First-principles data

At the DFT (LDA) level, a (111)-oriented antifluorite Li₂Se surface (13.7 Å thick) shows a surface energy σ of 0.40 J/m2. At the DFT-PBEsol level, Bi substituting for Ge (3-fold site) in SnSi2CGe2 (space group P3m1) (under -2% of biaxial strain in the (0001) plane (on the ordered crystal's own axes), 1 in 8) shows a substitution energy E_sub of 1.94 eV. At the DFT-r2SCAN level, the (110) surface of W2Mo (space group Cmme) (5.1 Å film) shows a work function of 4.30 eV. According to DFT-PBEsol, chalcopyrite CdGeAs₂ has a ρ_calc of 5.568 g cm⁻³, an average nearest-neighbour interatomic distance of 2.491 Å, a unit-cell edge length a of 5.943 Å, a unit cell dimension c of 11.31 Å and a mean nearest-neighbour (NN) distance of germanium for a coordination number of 4 of 2.447 Å. Measurements on CdGeAs2 (I-42d) find a density of 5.6 g/cm³ (chalcopyrite, pycnometric) and a = 5.943, c = 11.216 Å (298 K, X-ray diffraction). According to DFT-PBE, Al1 As2 In2 Sb1 (space group P3m1) has a unit-cell edge length a of 4.362 Å, a unit cell dimension c of 10.73 Å, a ρ_calc of 4.963 g cm⁻³, an average nearest-neighbour interatomic distance of 2.613 Å and a closest atom–atom distance of 2.478 Å. At the DFT-PBE level, a (010)-oriented Bi1 I1 Se1 surface (space group Pnma) (4.2 Å thick) shows an EA of 3.97 eV. As measured, Bi1 I1 Se1 (Pnma) has an electron affinity of 4.1 eV (film, UPS ionisation energy minus the measured optical gap). According to DFT-PBE, Pb4TeSe3 (space group Pm-3m) has a ρ_calc of 7.854 g cm⁻³, an average nearest-neighbour interatomic distance of 3.159 Å, a unit-cell edge length a of 6.319 Å, a mean nearest-neighbour (NN) distance of tellurium for a coordination number of 6 of 3.159 Å and a mean nearest-neighbour (NN) distance of selenium for a coordination number of 6 of 3.159 Å. According to DFT (LDA), SrPbHf2Si6O18 (space group P312) (remark: doubtful: it includes the strain energy of another functional's geometry) has an enthalpy of formation of -3.23 eV/atom.